DFT results

Formula & Space group & Theory & Bulk modulus [GPa] & measured \\
\hline
Au2Cu3 & R-3m & PBEsol & 152 & - \\
RhPt4 & I4/m & PBEsol & 291 & - \\
yttrium monoaluminate & Pmc2_1 & PBEsol & 139 & YAlO3 (Pnma): bulk modulus 192 GPa (isothermal equation of state from diffraction to 8.8 GPa) \\
Co7Cu3 & P3m1 & PET-OMat-S (machine-learned potential) & 168 & - \\